Computed values

With DFT (PBEsol), we obtain for Ni3PdB2 (Fmm2) an average volume per atom of 9.3 Å^3/atom. With DFT (PBEsol), we obtain for TlSe-type InGaSe2 (I4/mcm) (at 2 GPa) an average volume per atom of 23.2 Å^3/atom. Calculations on Cu12AgNiGe2 (Imm2) (-1.2% (001) biaxial strain) with PET-OMat-S (machine-learned potential) yield an average volume per atom of 12.5 Å^3/atom. With DFT (PBEsol), we obtain for AlIn2S4 (I-4) an average volume per atom of 25.1 Å^3/atom. Calculations on AlCo2Mn (P42/mmc) with PET-OMat-S (machine-learned potential) yield an average volume per atom of 11.5 Å^3/atom. Calculations on Ga2Cu2YBa (P-3m1) with r2SCAN meta-GGA yield an average volume per atom of 22.8 Å^3/atom. With DFT (PBEsol), we obtain for zinc-blende carborundum (+2% (111) biaxial strain) an average volume per atom of 10.7 Å^3/atom. In experiments on unstrained SiC (F-43m), the volume is 10.35 Å³/atom (diffraction). Calculations on FePSe4 (C2/m) with r2SCAN+rVV10 yield an average volume per atom of 20.4 Å^3/atom. With HSE06+D3, we obtain for Bi2CdS4 (R-3m) (+0.75% axial strain in the [1-100] direction) an average volume per atom of 24.6 Å^3/atom. Calculations on Sr2MnWO6 (P21/c) with DFT (PBEsol) (remark: not the ground state) yield an average volume per atom of 12.6 Å^3/atom. When it is measured, the volume is 12.92 Å³/atom (diffraction). With HSE06 hybrid DFT, we obtain for InGa2 (I4/mmm) (remark: doubtful: it relaxed to a cell whose proportions differ from the given one's by over 8%) an average volume per atom of 21.2 Å^3/atom. With r2SCAN meta-GGA, we obtain for Ga2Nb2ZrHf (P4/nmm) an average volume per atom of 18.6 Å^3/atom. With DFT (PBEsol), we obtain for Y3AsS (P21/m) an average volume per atom of 24.0 Å^3/atom. With r2SCAN+D3(BJ), we obtain for C12H10I2CdN2O4 (P-1) an average volume per atom of 12.6 Å^3/atom. With DFT-LDA, we obtain for Ni7Mo (P-6m2) (+1% (0001) biaxial strain) an average volume per atom of 10.7 Å^3/atom. With PET-MAD-S 1.6 (machine-learned potential), we obtain for NiAs-type BaO (P63/mmc) an average volume per atom of 20.6 Å^3/atom.